| formula | symmetry | case | experiment | theory | remark | result |
|---|---|---|---|---|---|---|
| Mo2WNbTa2 | Cmm2 | Sn_Nb defect, substitution level 1/4 | - | r2SCAN+D3(BJ)-ATM | doubtful: it includes the strain energy of another functional's geometry | substitution energy 0.69 eV |
| Re3Se4Cl | P-1 | 2D sheet, 1L | bulk Re3Se4Cl (P-1): band gap = 1.58 eV (scanning tunnelling spectroscopy) | HSE06@PBE | - | calculated VBM–CBM gap 1.82 eV |
| HfSiO | P4/nmm | Se_O defect, substitution level 1/8 | - | DFT-PBEsol | - | substitution energy 3.88 eV |
| CdS | P6_3mc | Cl_S defect (site 2 of 4), substitution level 1/24 | - | rev-vdW-DF2 | doubtful: it includes the strain energy of another functional's geometry | substitution energy 0.32 eV |
| TiHf2S3Se3 | Cm | 2D sheet, 1L | - | HSEsol | - | calculated VBM–CBM gap 0.97 eV |
| TiO2 | - | (110) slab, approximately 10 Å thick, with Se on the outermost O sites | - | DFT-PBE | - | work function φ 5.46 eV |
| B1 SiC | - | (001) surface plane, 12.2 Å slab | - | DFT-PBE | - | mean nearest-neighbour distance 2.021 Å; height difference between the highest and lowest nuclei in the film 10.23 Å; shortest interatomic distance 2.011 Å |
| Al2GaAsSb2 | P3m1 | (11-20) surface plane, 4.3 Å slab | - | DFT-PBE | - | surface energy per unit area 0.42 J/m² |